Computed values

With PBEsol, we obtain for a neutral Sc vacancy (site 3 of 3) in Sc2AlN3 (P2/m) (24-atom cell) (remark: doubtful) a total spin magnetic moment of the cell of 0.410 μ_B and a largest local spin magnetic moment μ_spin of 0.198 μ_B.
Calculations on Ca4SiGe7 (R3m) with PET-OMat-S (machine-learned potential) yield a transverse wave speed cT in a polycrystalline solid of 3.097 km s⁻¹ and a Debye temperature (elastic) of 351.1 K.
Calculations on In2AlSb2As(11-20) surface (P3m1) (d_slab = 11.1 Å) with HSEsol yield an electron affinity of 4.0 eV.
Calculations on a sheet of InS (P63/mmc) (3 layers) with LDA yield a theoretical band gap of 1.0 eV. Experimentally, bulk InS (Pnnm) has a band gap of 1.9 eV (single crystal, 300 K, optical measurements).
With PBE, we obtain for a chlorine-on-selenium substitution (Cl_Se) (site 1 of 4) in a sheet of Sb3GaSe4Te2 (1-in-8 replacement) an average distance from the dopant site to its nearest neighbor of 2.277 Å.
With LAK, we obtain for B2 LuIr (Pm-3m) (remark: doubtful) a density of states N(E) averaged over approximately EF ± 0.4 eV of 0.261 states/eV per atom.
With PBEsol, we obtain for Sr4AlIn3Sn4 (P3m1) a ΔE_mix vs. P63/mmc SrInSn and P63/mmc SrAlSn of 5.26 meV atom⁻¹.
With PBEsol, we obtain for a magnesium-on-gallium substitution (Mg_Ga) (next to 1 N) in Ga2NP (P3m1) (1-in-18 replacement) a density of states N(E) averaged over approximately EF ± 0.4 eV of 0.114 states/eV per atom.
Calculations on the (101) surface plane of dizirconium silicide (Zr2Si) (I4/mcm) (d_slab = 8.2 Å) with PBEsol yield a density of states N(E) averaged over approximately EF ± 0.2 eV of 0.885 states/eV per atom.
With PBEsol, we obtain for Hf2Ti2C3N(11-20) surface (R-3m) (d_slab = 4.7 Å) a work function of 3.8 eV.
Calculations on Pb2SSe (R-3m) with HSE06@PBE yield a theoretical band gap of 0.6 eV. When PbS0.5Se0.5 (alloy, Fm-3m) is measured, the band gap is 0.33 eV (300 K).
With PBE, we obtain for IrCoNiCu(110) surface (Pmm2) (d_slab = 8.5 Å) a theoretical band gap of 0.0 eV.